| formula | space group | system | functional | remark | highest optical phonon frequency at Γ [cm^-1] | expt. |
|---|---|---|---|---|---|---|
| KCuH3 | Pm-3m, #221 | on the lattice of KCrH3 | PET-OMat-S (machine-learned potential) | without LO-TO splitting | 875 | - |
| Nb4TaC2N3 | P-6m2, #187 | - | PET-OMat-S (machine-learned potential) | without LO-TO splitting | 667 | - |
| zincblende GaN | F-43m, #216 | -2.4% biaxial strain in the (001) plane | PBE+D3(BJ)-ATM | without LO-TO splitting | 559 | unstrained GaN (F-43m): highest zone-centre phonon 552 cm⁻¹ |
| InAuTe | P6_3/mmc, #194 | - | optB88-vdW | without LO-TO splitting | 124 | - |
| WMoS2Se2 | - | freestanding sheet | PET-OMAD-S (machine-learned potential) | without LO-TO splitting | 429 | - |
| ordered Sn2.25Ge0.75O4 | C222, #21 | - | MACE-MPA-0 (machine-learned potential) | without LO-TO splitting | 546 | - |
| VSnS4 | P-3m1, #164 | - | PBE+D3(BJ) | without LO-TO splitting | 378 | - |
| Na3AgS2 | Ibam | - | DFT-PBEsol | without LO-TO splitting | 320 | - |
| InGaAl2Sb4 | Amm2, #38 | - | DFT-PBEsol | without LO-TO splitting | 317 | - |
| Mg4SeTe3 | P3m1 | - | SevenNet-l3i5 (machine-learned potential) | without LO-TO splitting | 275 | - |
| YIr2 | Fd-3m, #227 | on the lattice of YAl2 | MACE-MPA-0 (machine-learned potential) | without LO-TO splitting | 157 | - |
| SnS | P4/nmm, #129 | - | rev-vdW-DF2 | without LO-TO splitting | 196 | - |
| TiHfSiGe | Pmm2, #25 | - | PET-OMAD-S (machine-learned potential) | without LO-TO splitting | 351 | - |
| HgZnSeTe | R3m, #160 | on the lattice of CdZnSeTe | DFT-PBE | without LO-TO splitting | 165 | - |
| HfTaC2 | P4/mmm | at 5 GPa | PET-OMAD-S (machine-learned potential) | without LO-TO splitting | 652 | - |
| La2BiAlO6 | P4/mmm | - | MACE-MPA-0 (machine-learned potential) | without LO-TO splitting | 761 | - |
| ordered HgCl0.5I0.5 | I4mm, #107 | - | rev-vdW-DF2 | without LO-TO splitting | 229 | - |
| Sn4Ge5C | R3m, #160 | - | PET-MAD-S 1.6 (machine-learned potential) | without LO-TO splitting | 600 | - |
| hcp Ag | P6_3/mmc, #194 | -1.5% biaxial strain in the (0001) plane | EAM (force field) | without LO-TO splitting | 170 | - |
| Janus SnSSe | P3m1, #156 | - | PBE+D3(BJ) | without LO-TO splitting | 307 | - |
| tausonite (SrTiO3) | - | +1.6% uniaxial strain along [111] | PBE+U | without LO-TO splitting | 532 | unstrained SrTiO3 (cubic perovskite, Pm-3m): highest zone-centre phonon 544 cm⁻¹ (single crystal, 300 K, infrared ellipsometry) |
| CdMnBi2 | P4/nmm, #129 | - | MACE-MPA-0 (machine-learned potential) | without LO-TO splitting | 137 | - |
| InCuO | P4_222, #93 | - | MACE-MPA-0 (machine-learned potential) | without LO-TO splitting | 588 | - |
| CsCl-type LiMg | - | - | PET-OMAD-S (machine-learned potential) | without LO-TO splitting | 322 | - |